Calculated properties

| formula | symmetry | case | experimental value | functional | remark | result |
|---|---|---|---|---|---|---|
| ScLa3S | Pm-3m | - | - | DFT (r2SCAN) | - | volume 35 Å^3/atom |
| SnNbSSe3 | P3m1 | - | - | r²SCAN+rVV10 | - | E_f -0.6 eV/atom |
| GaB3P2Sb2 | Cmm2 | - | - | DFT (PBEsol) | - | Voigt–Reuss–Hill shear modulus 72.76 GPa; VRH-averaged elastic modulus E 177.9 GPa; Poisson's ratio from the Hill-averaged bulk and shear moduli 0.222; empirical-model Hv 10.99 GPa; polycrystalline longitudinal sound velocity 6.326 km s⁻¹; transverse elastic wave velocity in the polycrystal 3.780 km s⁻¹ |
| L12 Rh3Ta | Pm-3m | +1.2% uniaxial strain along [001] | - | PET-OMAD-S (machine-learned potential) | - | energy relative to the unstrained structure 1.803 meV per atom; σ_uniaxial (tensile > 0) 3.457 GPa |
| Al2Ga3BP6 | P3m1 | - | - | DFT-LDA | - | effective mass of electrons 0.24 m_e |
| SnWV6 | Pm-3 | - | - | hybrid DFT (HSE06) | - | bulk modulus B 205 GPa |
| RbCaSbCl6 | P312 | - | - | MACE-MPA-0+D3(BJ) (machine-learned potential) | - | bulk modulus B 13 GPa |
| Zn3VNb2Ti6 | Cmmm | +2.4% biaxial strain in the (001) plane | - | DFT (r2SCAN) | - | volume 16 Å^3/atom |
| HfVInC | P-3m1 | - | - | DFT (PBEsol) | - | E_f -0.6 eV/atom |
| SnIn2Ag | P4mm | - | - | DFT (PBEsol) | - | C33 68.00 GPa; C44 13.87 GPa; Poisson's ratio from the Hill-averaged bulk and shear moduli 0.404; polycrystalline longitudinal sound velocity 2.927 km s⁻¹; transverse elastic wave velocity in the polycrystal 1.173 km s⁻¹; elastic Debye temperature θ_D 138.9 K |
| TiHfCN | P-6m2 | - | - | BLYP | doubtful: it includes the strain energy of another functional's geometry | E_f -1.1 eV/atom |
| tetragonal hafnia | - | +1.2% biaxial strain in the (100) plane | - | DFT (PBEsol) | - | energy relative to the unstrained structure 2.810 meV per atom; direction-averaged in-plane stress σ_ip (positive for tension) 3.336 GPa |
| InN (indium nitride) | - | - | volume 15.39 Å³/atom (diffraction) | MS2 | - | volume 16 Å^3/atom |
| Hf3Ru2Au | P4/mmm | - | - | DFT (PBEsol) | - | E_f -0.6 eV/atom |
| TiNbGeSi3 | C2 | on the lattice of HfTiGeSi3 | - | DFT (r2SCAN) | - | electron-phonon resistivity at 300 K 15 uOhm cm |
| TiZr2Si2 | P4/mbm | on the lattice of TiTa2Si2 | - | SOGGA11 | - | DOS within ~0.2 eV of E_F 0.942 states/eV per atom |